First-principles data

Au3BiCu3Sn5 (P3m1), (0001)-plane biaxial strain: +0.8% by r2SCAN => V/N 21.5 Å³ per atom
PbSnSe2 (R-3m) by PBE => V/N 28.8 Å³ per atom
Si2TaZr (Pmmm), external pressure of 12 GPa by PBE => V/N 15.7 Å³ per atom
ordered W0.5Mo0.5Co3 (P-6m2) by EAM (force field) => V/N 12.2 Å³ per atom
fcc Au by CHGNet 0.3.0 (machine-learned potential) => V/N 18.1 Å³ per atom; vs experiment: volume = 16.88 Å³/atom (293 K, diffraction)
AsBGaN (P-6m2) by r²SCAN+rVV10 => V/N 17.5 Å³ per atom
Au2CuSn3 (P-3m1) by PBEsol => V/N 21.1 Å³ per atom
H6Na2Pt (Fm-3m), (001)-plane biaxial strain: +1% by PBEsol => V/N 10.7 Å³ per atom
Ag2GeO4Pb (P-3m1), external pressure of 2 GPa by LDA => V/N 14.2 Å³ per atom
Bi3SbZn4 (P-6m2) by PBEsol => V/N 23.4 Å³ per atom
Hg2Zn2SeSTe2 (P3m1) by PBEsol => V/N 27.4 Å³ per atom
Si4Ti3W (Pm) by PBE => V/N 14.6 Å³ per atom